First-principles data

Crystal & Symmetry & Case & Method & Remark & Volume [Å³/atom] & measured \\
\hline
ordered MgS0.5Se0.5 & P-4m2 & - & PET-OMat-S (machine-learned potential) & - & 25 & - \\
InGaP2 & P3m1 & +2.4% uniaxial strain along [0001] & PW91 & - & 24 & - \\
TlYS2 & R-3m & - & GGA-PBEsol & - & 25 & - \\
ordered Ga0.5Al0.5Sb & P3m1 & - & PBEsol+D3(BJ) & - & 28 & - \\
ordered Cd0.5Zn0.5Se & P-4m2 & at 2 GPa & PET-OMat-S (machine-learned potential) & - & 26 & - \\
caesium hexachlorogermanate (Cs2GeCl6) & Fm-3m & - & GGA-PBEsol & - & 30 & volume 29.56 Å³/atom (diffraction) \\
ordered Sc0.5In0.5N & P4/mmm & at 3 GPa & GGA-PBEsol & - & 12 & - \\
SrZn2Sb2 & P-3m1 & - & GGA-PBEsol & - & 26 & volume 27.06 Å³/atom (diffraction) \\
rhombohedral sodium azide & - & - & LDA & - & 13 & - \\
Nb3Sb & Pm-3n & - & r²SCAN & - & 18 & volume 18.19 Å³/atom (diffraction) \\
B2 MgRh & - & - & LDA & - & 14 & volume 14.88 Å³/atom (diffraction) \\
antifluorite sodium monosulfide & Fm-3m & - & PBE+D3(BJ) & - & 22 & volume 23.39 Å³/atom (diffraction) \\
body-centered cubic elemental rubidium & - & -0.8% biaxial strain in the (001) plane & SevenNet-0 (machine-learned potential) & doubtful: the cell may not be fully relaxed & 104 & unstrained Rb (Im-3m): volume 88.70 Å³/atom (90 K, diffraction) \\
rock-salt tantalum(IV) carbide & - & - & GGA-PBE & - & 11 & volume 11.04 Å³/atom (diffraction) \\
cubic aluminum monophosphide & - & - & GFN1-xTB (tight binding) & - & 22 & - \\
CsCl-type cobalt monoaluminide & - & - & GGA-PBE & - & 12 & - \\